Compound & Space group & Case & Theory & Average volume per atom [Å^3/atom] & lab value \\
\hline
Co3CuAl4 & P2/m & +3.6% uniaxial strain along [001] & mBEEF & 12 & - \\
scheelite-type YVO$_4$ & - & at 6 GPa & r2SCAN & 11 & YVO4 (I41/amd) at ambient pressure: volume = 13.28 Å³/atom (diffraction) \\
AlB2-type CrB$_2$ & - & -1% uniaxial strain along [0001] & PBEsol & 7 & unstrained CrB2 (P6/mmm): volume = 7.82 Å³/atom (diffraction) \\
K2CdSiTe4 & I-42m & I-42m order with 33% unlike pairs & HSE06 & 34 & - \\
CoPt$_4$Ni$_3$Si$_4$ & #6 & - & SevenNet-0 (machine-learned potential) & 13 & - \\
C$_4$O$_2$Se$_4$ & #14 & at 6 GPa & r2SCAN+D3(BJ)-ATM & 15 & - \\
hexagonal Ag1 Cu1 K2 Te2 & P$\bar{6}$m2 & - & r2SCAN & 30 & - \\
Cu$_2$HgGeOTe$_3$ & #8 & - & PBEsol & 23 & - \\
Mg$_2$Pt$_2$ZnIn & #115 & - & PBEsol & 20 & - \\
TaWSSe$_3$ & #164 & at 8 GPa & HSE06+D3(BJ) & 17 & - \\
C6H6BIO2 & P-1 & at 0.5 GPa & r2SCAN+D3(BJ) & 11 & C6H6BIO2 (P-1) at ambient pressure: volume = 12.37 Å³/atom (193 K, diffraction) \\
PdCo$_2$Ni$_2$Si$_{10}$ & #160 & at 3 GPa & PBEsol & 13 & - \\